{"compound": "CdZnSSe", "space_group": "Pmm2", "system": "+2.25% biaxial strain in the (100) plane", "method": "PBE+D3", "volume [Å³ per atom]": 24}
{"compound": "monoclinic ruthenium iron selenide RuFeSe₄", "space_group": "P2/m, #10", "method": "WC", "formation energy [eV per atom]": -0.4}
{"compound": "diamond cubic elemental tin", "method": "DFT-PBE", "remark": "doubtful", "density of states within about 0.2 eV of the Fermi level [states/eV per atom]": 0.086}
{"compound": "rhombohedral zirconium tungsten carbide Zr₄WC₅", "space_group": "R3̄m, #166", "method": "vdW-DF-C09", "density of states within about 0.2 eV of the Fermi level [states/eV per atom]": 0.243}
{"compound": "double perovskite strontium nickel molybdate", "space_group": "I4/m, #87", "system": "+3% uniaxial strain along [100]", "method": "r²SCAN+rVV10", "largest spin moment on one atom [μB]": 1.675, "measured": "unstrained Sr2NiMoO6 (I4/m): ordered moment = 1.92 μB (for Ni, 2 K, neutron powder diffraction)"}
{"compound": "cubic titanium antimonide Ti₃Sb", "space_group": "Pm3̄n, #223", "system": "-1% uniaxial strain along [110]", "method": "DFT-PBE", "density of states within about 0.2 eV of the Fermi level [states/eV per atom]": 1.695, "energy relative to the unstrained cell [meV/atom]": 0.197, "uniaxial stress, positive in tension [GPa]": -0.488}
{"compound": "D03 GaFe₃", "method": "MACE-MPA-0 (machine-learned potential)", "remark": "without LO-TO splitting", "highest zone-center phonon frequency [cm⁻¹]": 235}
{"compound": "Sn2ZrPbO6", "space_group": "P4/mmm", "method": "DFT-PBE", "hole mass (harmonic mean over directions) [m_e]": 0.472}
{"compound": "tetragonal TaRe intermetallic", "space_group": "P4/nmm, #129", "method": "DFT-PBE", "calculated band gap [eV]": 0.0}
{"compound": "orthorhombic PbHg₂Se₂Te", "space_group": "Immm, #71", "method": "WC", "density of states within about 0.2 eV of the Fermi level [states/eV per atom]": 0.325}
{"compound": "orthorhombic Au₂Cs₂Br₅Cl", "space_group": "Fmm2, #42", "method": "DFT-PBE", "longest distance from Cs to its first shell of neighbours [Å]": 4.090}
{"compound": "BN", "system": "sheet", "method": "DFT-PBEsol", "hole mass (harmonic mean over directions) [m_e]": 0.631}
{"compound": "LiLa2FeO6", "space_group": "R-3", "system": "+1.2% biaxial strain in the (0001) plane", "method": "DFT-HSE06", "remark": "doubtful: the step to a band edge, which was taken from another method's bands, may not hold here", "calculated band gap [eV]": 2.5}
{"compound": "tetragonal aluminum orthotantalate", "space_group": "P4̄m2, #115", "system": "at 6 GPa", "method": "DFT-PBEsol", "change in volume [%]": -2.782}
{"compound": "tetragonal MnFeCo₃Pd₃ intermetallic", "space_group": "P4mm, #99", "method": "PET-OMat-S (machine-learned potential)", "formation energy [eV per atom]": -0.1}
{"compound": "LiSc2Ga2", "space_group": "P4/mbm", "system": "+2.4% biaxial strain in the (100) plane", "method": "DFT-r2SCAN", "lattice constant c [Å]": 4.208, "density [g/cm³]": 3.980, "mean distance to the nearest neighbour [Å]": 2.722, "shortest distance from Sc to its first shell of neighbours [Å]": 2.852, "longest distance from Sc to its first shell of neighbours [Å]": 3.660, "strain normal to the (100) plane [%]": -2.280}